Calculated properties

| Compound | Symmetry | Method | Remark | Formation energy [eV/atom] | experiment |
|---|---|---|---|---|---|
| Al3PN2 | P3m1 | PET-OMAD-S (machine-learned potential) | - | -0.90 | - |
| scandium lead hafnium oxide Sc2PbHfO6 | R3 | r²SCAN | - | -3.24 | - |
| SnSi4Ge3C2 | Imm2 | PET-MAD-S 1.6 (machine-learned potential) | - | 0.28 | - |
| intermetallic AgHfPd | P4/nmm | r2SCAN+SOC | doubtful: it includes the strain energy of another functional's geometry | -0.41 | - |
| La2CuAuZn4Ge2 | Amm2 | BEEF-vdW | - | -0.50 | - |
| SnCGeSi5 | Pmm2 | rev-vdW-DF2 | - | 0.29 | - |
| tricopper diphosphide | P-4m2 | r2SCAN+SOC | - | 0.05 | - |
| TlAlSSe | Pm | r2SCAN+D3(BJ) | - | -0.56 | - |
| intermetallic Ni2In3 | P-3m1 | BEEF-vdW | - | -0.14 | formation enthalpy -103.6 kJ/mol (298.15 K, experimental value quoted from Schmid) |
| beryllium zinc selenide Be4ZnSe5 | R3m | PBEsol | - | -0.75 | - |
| intermetallic LaAu2Al | R-3m | rSCAN | doubtful: it includes the strain energy of another functional's geometry | -0.77 | - |
| intermetallic LaGa3Al | I4mm | r2SCAN+SOC | - | -0.53 | - |
| RbK3Cu4O4 | Imm2 | MACE-MPA-0 (machine-learned potential) | - | -1.08 | - |
| Ag3SbS2TeSe | P1 | r²SCAN | - | -0.14 | - |
| CaTlO6Br | P312 | PBEsol+D3(BJ) | doubtful: it includes the strain energy of another functional's geometry | -0.81 | - |
| ordered Mg0.75Zn0.25Se | P-43m | r²SCAN | - | -1.30 | - |
| ZnSbSe2S | P-1 | HSE06+D3(BJ) | - | -0.27 | - |
| TaNbCo6 | P4/mmm | PBEsol | - | -0.24 | - |
| PtSbSe | Pmn21 | BEEF-vdW | - | -0.38 | - |
| Cu3As | P6322 | LDA | - | 0.21 | Cu3As (phase not stated): formation enthalpy -11.7 kJ/mol (298 K) |
| SrSiN2 | I-42d | PET-MAD-S 1.6 (machine-learned potential) | - | -1.37 | - |
| MgPbSn2Te4 | P2/m | r2SCAN-L | doubtful: it includes the strain energy of another functional's geometry | -0.46 | - |
| cobalt iridium germanide CoIrGe2 | Pmn2_1 | optB88-vdW | - | -0.23 | - |
| lithium magnesium hydride Li2MgH4 | I4/mmm | WC | - | -0.21 | - |
| magnesium tin sulfide Mg3SnS4 | P4/mmm | r²SCAN | - | -1.28 | - |
| HfTaAsP | P6_3mc | PBEsol | - | -0.92 | - |
| intermetallic CaZn2Cu4 | I4/mmm | PBEsol | - | -0.12 | - |
| intermetallic TaNbIn | I4mm | rVV10 | - | 0.11 | - |
| intermetallic PdAg | Fd-3m | rSCAN | doubtful: it includes the strain energy of another functional's geometry | -0.08 | - |
| calcium hafnium tantalum nitride Ca2HfTaN4 | P2/m | MACE-MPA-0 (machine-learned potential) | - | -1.49 | - |
| BeMg3Te3S | Cm | r²SCAN | - | -1.02 | - |
| BaSrLaHfO6 | Cm | HSE06 | - | -2.95 | - |